Calculated properties

HSEsol gives Rb2CuP3S9 (P21) a computed minimum direct band gap of 3.29 eV, a density ρ of 2.44 g/cm^3 and a signed distance to the hull of all other phases (positive above) of 10 meV/atom.
HSE06 predicts that LaTeF (P63/mmc) has a computed minimum direct band gap of 1.63 eV, a density ρ of 6.54 g/cm^3 and a signed distance to the hull of all other phases (positive above) of 13 meV/atom.
HSE06 predicts that scandium oxysulfide (Sc2O2S) (P-3m1) has a computed minimum direct band gap of 3.93 eV.
HSE06 predicts that MgBe2P2 (P-3m1) has a computed minimum direct band gap of 3.51 eV.
HSE06 gives VBO4 (I41/amd) a computed minimum direct band gap of 2.43 eV.
HSE06 gives Sr5Ta4O15 (P-3c1) a computed minimum direct band gap of 5.05 eV, a computed E_gap with SO coupling of 4.92 eV, a density ρ of 7.27 g/cm^3 and a signed distance to the hull of all other phases (positive above) of -1 meV/atom. In experiments on Sr5Ta4O15 (P-3m1), the band gap is 4.51 eV (powder, optical absorption). In experiments on Sr5Ta4O15 (hexagonal, P-3m1), the band gap is 4.75 eV (powder).
HSE06 predicts that Tl2PbCdSe4 (I222) has a computed minimum direct band gap of 0.25 eV.
HSE06 predicts that Rb2K2PtSe5 (Pmma) has a computed minimum direct band gap of 1.98 eV.
HSE06 predicts that cadmium tellurate (CdTeO4) (I41md) has a computed minimum direct band gap of 1.20 eV.
HSE06 gives LiNbN2 (R-3m) a computed minimum direct band gap of 2.29 eV.
r2SCAN+rVV10 predicts that red bronze KMo3O9 (C2/m) has a computed minimum direct band gap of 0.76 eV.
HSE06 predicts that ordered In0.5Al0.5N (I-42d) has a computed minimum direct band gap of 2.57 eV. In experiments on In0.5Al0.5N (alloy, wurtzite, P63mc), the optical gap is 2.56 eV (film, sputtered on sapphire, degenerate n-type 10^20-10^21 cm-3, Burstein-Moss shifted).
r2SCAN+rVV10 predicts that Re2TcO8Cl2 (P-1) has a computed minimum direct band gap of 1.35 eV.
r2SCAN+rVV10 predicts that Na2OH6F6 (P21/c) has a computed minimum direct band gap of 7.69 eV.
r2SCAN0 predicts that double perovskite cesium sodium yttrium fluoride has a computed minimum direct band gap of 10.67 eV, a density ρ of 4.49 g/cm^3 and a signed distance to the hull of all other phases (positive above) of -21 meV/atom.
r²SCAN predicts that K2LiAlH6 (R-3m) has a computed minimum direct band gap of 3.59 eV.